{"compound": "Cd5Zn2S6Se", "space_group": "R3m", "system": "neutral zinc-on-cadmium antisite defect (site 3 of 5), 42-atom supercell", "method": "r2SCAN", "mean radial displacement of the defect's first coordination shell (positive outward) [Å]": -0.167, "largest host-atom relaxation distance [Å]": 0.198}
{"compound": "ZrVTe4", "system": "sheet", "method": "r2SCAN", "work function Φ [eV]": 5.23}
{"compound": "In3Al5N7P", "space_group": "P3m1", "system": "neutral aluminum vacancy defect (site 5 of 5), 48 atoms per supercell, pure elements as reference", "method": "HSE06", "remark": "doubtful: it includes the strain energy of another functional's geometry", "formation energy E_f [eV]": 0.57}
{"compound": "In4AlN5", "space_group": "Cm", "method": "r2SCAN", "mean atomic volume [Å³/atom]": 14.4}
{"compound": "(001) Ag7Cu2 surface", "space_group": "P-1", "system": "12.0 Å thin film", "method": "LDA", "work function Φ [eV]": 4.54}
{"compound": "SrInBF6", "space_group": "P1", "system": "2D sheet, 1L nanosheet", "method": "rVV10", "remark": "doubtful", "electron affinity χ [eV]": 3.84}
{"compound": "CuGaSi2O6", "space_group": "R3", "method": "MACE-MPA-0 (machine-learned potential)", "mean atomic volume [Å³/atom]": 9.4}
{"compound": "Ta2O5", "space_group": "Cmmm", "system": "neutral interstitial tantalum, 28-atom supercell", "method": "r2SCAN", "largest host-atom relaxation distance [Å]": 1.320}
{"compound": "Rh2Ge", "system": "(100)-oriented slab, film thickness ~11 Å", "method": "PBEsol", "N(E) within ~0.2 eV of E_F [states/eV per atom]": 0.886}
{"compound": "Cs3KLi2Sb2", "space_group": "Pm", "method": "PBEsol", "remark": "doubtful", "hole conductivity effective mass (directional harmonic mean) [m0]": 2.913}
{"compound": "WMo2S6", "space_group": "Cm", "system": "sheet, 1 layer", "method": "rev-vdW-DF2", "computed band gap [eV]": 1.64}
{"compound": "K2PbSSe", "space_group": "P-1", "method": "HSE06", "unit-cell edge length a [Å]": 4.365, "b [Å]": 9.120, "lattice parameter c [Å]": 9.586}
{"compound": "Sn2TiO4", "space_group": "P4_2/mbc", "system": "silicon atom occupying an oxygen lattice site (next to 1 Sn and 2 Ti), 1 out of 16", "method": "HSE06", "computed largest eigenvalue gap in the neighborhood of the Fermi level [eV]": 1.253, "computed HOMO-LUMO gap [eV]": 1.253, "experimental value": "undoped Sn2TiO4 (P42/mbc): band gap 1.5 eV (powder, surface photovoltage spectroscopy)"}
{"compound": "Hf3Zr3Ti2N8", "space_group": "Cm", "system": "neutral interstitial nitrogen, 48-atom supercell", "method": "HSE06", "N(E) within ~0.4 eV of E_F [states/eV per atom]": 0.265}
{"compound": "BaMgCuSe3", "space_group": "Cmcm", "system": "iodine atom occupying a selenium lattice site (4-fold site), 1 out of 18", "method": "r2SCAN", "N(E) within ~0.4 eV of E_F [states/eV per atom]": 0.657}
{"compound": "Mn3SnGe2", "space_group": "P6/mmm", "system": "lead atom occupying a tin lattice site, 1 out of 6", "method": "PBEsol", "N(E) within ~0.4 eV of E_F [states/eV per atom]": 0.603, "electron spin polarization in an energy window around E_F [%]": -9.66, "total magnetic moment per cell [μ_B]": 34.11, "largest single-site spin moment (m_max) [μ_B]": 2.023}
{"compound": "M-YTaO4", "space_group": "C2/c", "system": "Bi substituting for Y, 1 in 8", "method": "HSE06", "computed largest eigenvalue gap in the neighborhood of the Fermi level [eV]": 5.078, "computed HOMO-LUMO gap [eV]": 5.078, "experimental value": "undoped YTaO4 (C2/c): optical gap 5.0 eV (single crystal, absorption edge from Tauc plots of polarized transmittance)"}
{"compound": "Sr2MoO5", "space_group": "C2/m", "system": "rubidium atom occupying a strontium lattice site (6-fold site), 1 out of 8", "method": "DSH", "remark": "doubtful", "computed largest eigenvalue gap in the neighborhood of the Fermi level [eV]": 4.639}
{"compound": "NbC", "space_group": "P6_3/mmc", "system": "vanadium atom occupying a niobium lattice site (site 1 of 2), 1 out of 24", "method": "r2SCAN", "N(E) within ~0.4 eV of E_F [states/eV per atom]": 0.383}
{"compound": "TiNi2Cu", "space_group": "P4/mmm", "method": "HSE06", "computed band gap [eV]": 0.00}
{"compound": "LaAuN", "space_group": "P4/nmm", "system": "neutral gold vacancy defect, 24 atoms per supercell, pure elements as reference", "method": "MS0", "remark": "doubtful: it includes the strain energy of another functional's geometry", "formation energy E_f [eV]": 0.56}
{"compound": "TaMnB4", "space_group": "P6/mmm", "system": "Cr substituting for Mn, 1 in 8", "method": "PBEsol+DMFT", "highest long-lived on-site d-electron moment in the paramagnetic (PM) phase [μ_B]": 1.705, "max. instantaneous d moment [μ_B]": 2.434}
{"compound": "(010) PtNi2Cu3 surface", "space_group": "Cm", "system": "6.5 Å thin film", "method": "HSE06", "computed band gap [eV]": 0.00}
{"compound": "YBiO3", "space_group": "R-3", "system": "(10-11) surface, 9.8 Å film", "method": "r2SCAN", "ionisation energy [eV]": 5.74}